Computed values

Crystal  Symmetry  Case  experiment  Theory  Remark  Result
molybdenum diselenide  -  2D form, ε_biax = -1% in plane  -  GFN1-xTB (tight binding)  without LO-TO splitting  highest phonon wavenumber at q = 0 (without LO–TO splitting) 306 1/cm
Au3Cu5Sn8  Pm, No. 6  uniaxial [001] strain of +2%  -  GGA-PBEsol  -  average DOS within approximately ±0.4 eV of the Fermi level 0.328 states/eV per atom; strain energy per atom 3.464 meV atom⁻¹; uniaxial stress (+ tensile, − compressive) 2.636 GPa
CuGaAsCl  I212121, No. 24  -  -  MACE-MPA-0 (machine-learned potential)  doubtful: it relaxed to a cell whose proportions differ from the given one's by over 8%  E_f -0.3 eV atom⁻¹
Ho2Mn4Tl5  P21/m, No. 11  -  -  GGA-PBE  -  E_f 0.2 eV atom⁻¹
SbGaSeTe2  R3m, No. 160  -  -  r2SCAN+rVV10  doubtful: it includes the strain energy of another functional's geometry  E_f -0.2 eV atom⁻¹
MgZnO2  P3m1, No. 156  ε_biax = -0.8% in the (0001) plane  -  GGA-PBE  -  unit cell dimension a 3.272 Å; c lattice constant 15.77 Å; density 4.146 g/cc; average nearest-neighbor distance 1.989 Å; d_min(Zn–first shell) 1.997 Å; distance from zinc to the furthest atom in its first coordination sphere 2.014 Å
lanthanum scandate  P3m1, No. 156  -  -  GGA-PBE  -  electron effective mass 1.04 m0
InGa3Te2Se2  P3m1, No. 156  ε_biax = -3% in the (0001) plane  -  PBE+D3(BJ)  -  unit cell dimension a 3.873 Å; c lattice constant 16.67 Å; density 5.652 g/cc; average nearest-neighbor distance 2.564 Å; d_min(Ga–first shell) 2.449 Å; distance from gallium to the furthest atom in its first coordination sphere 2.627 Å
In3Ga3Al2Sb8  P3m1, No. 156  -  -  GGA-PBE  -  E_f -0.1 eV atom⁻¹
tin dioxide  P3221, No. 154  -  -  r²SCAN  doubtful: it includes the strain energy of another functional's geometry  energy relative to the P6222 phase -85.31 meV atom⁻¹
Sr2MoNbO6  P4/mmm, No. 123  using the Sr2MoVO6 cell parameters  -  LDA  -  average nearest-neighbor distance 2.074 Å; mean distance between the niobium site and the 6 closest atoms 1.923 Å
Sc2InN3  P-3m1, No. 164  using the Sc2GaN3 cell parameters  -  r²SCAN  -  directionally averaged hole effective mass (harmonic mean) 0.396 m0
CaCdCo5Zn5  P3m1, No. 156  -  -  GGA-PBEsol  -  net magnetization 0.5 μB/atom
HgMnSe2  R3m, No. 160  -  -  SCAN  -  net magnetization 1.2 μB/atom
TaWTe4  -  sheet  -  GGA-PBEsol  -  average nearest-neighbor distance 2.727 Å; geometric thickness (center to center of the outermost atoms) 3.820 Å; unit cell dimension a 3.535 Å; lattice constant b 6.128 Å; mean distance between the tellurium site and the 3 closest atoms 2.749 Å
HfTi3O8  C222, No. 21  ε_biax = -1.5% in the (100) plane  -  GGA-PBEsol  -  distance from oxygen to the furthest atom in its first coordination sphere 2.088 Å; (100) out-of-plane strain 1.720 %
zirconium titanate  I-4m2, No. 119  uniaxial [001] strain of -1.5%  -  GGA-PBE  -  strain energy per atom 1.190 meV atom⁻¹; uniaxial stress (+ tensile, − compressive) -1.821 GPa
H2MnFeO4  Pmc21  at 4 GPa  -  SevenNet-0 (machine-learned potential)  -  volume per atom 9 Å³ per atom
Ni7Zn5B3  Pmma, No. 51  -  -  GGA-PBE  -  volume per atom 11 Å³ per atom
TaNb3N4  P-6m2, No. 187  uniaxial [0001] strain of +1.5%  -  PET-OMAD-S (machine-learned potential)  -  strain energy per atom 4.471 meV atom⁻¹; uniaxial stress (+ tensile, − compressive) 9.062 GPa
Ga2AlP3  P3m1, No. 156  -  -  LDA+SOC  -  directionally averaged hole effective mass (harmonic mean) 0.249 m0
WNbIr2Co4  Amm2, No. 38  -  -  GGA-PBEsol  -  volume per atom 13 Å³ per atom
PtNiSi2  Pmn21, No. 31  uniaxial [010] strain of +1.5%  -  PET-OMAD-S (machine-learned potential)  -  volume per atom 13 Å³ per atom
InGaAs2  P3m1  +0.75% biaxial strain in the (11-20) plane  -  GGA-PBEsol  -  volume per atom 26 Å³ per atom
MnFeNi6  P4/mmm, No. 123  -  -  LDA  -  net magnetization 1.1 μB/atom
Ti4Al2CN  P-3m1  -  -  vdW-DF-C09  -  average DOS within approximately ±0.2 eV of the Fermi level 0.459 states/eV per atom
MnCoPt3Ni3  P-4m2, No. 115  -  -  SevenNet-l3i5 (machine-learned potential)  -  volume per atom 13 Å³ per atom
LuAl3O6  R3, No. 146  -  -  GGA-PBEsol  -  elastic-constant Debye temperature T_D 655.8 K
YScN2  P4/mmm  +2% uniaxial strain along [110], other dimensions held  -  HSE  -  computed smallest direct gap 0.959 eV
YLaN2  P4/mmm, No. 123  -  -  revPBE  doubtful: it includes the strain energy of another functional's geometry  E_f -1.3 eV atom⁻¹
potassium tetrachloropalladate(II)  P4/mmm, No. 123  ε_biax = +3.6% in the (100) plane  unstrained K2PdCl4 (P4/mmm): volume 28.77 Å³/atom (diffraction)  GGA-PBEsol  -  volume per atom 30 Å³ per atom
In3Ga3WO12  R3  +1% biaxial strain in the (0001) plane  -  GGA-PBE  -  volume per atom 12 Å³ per atom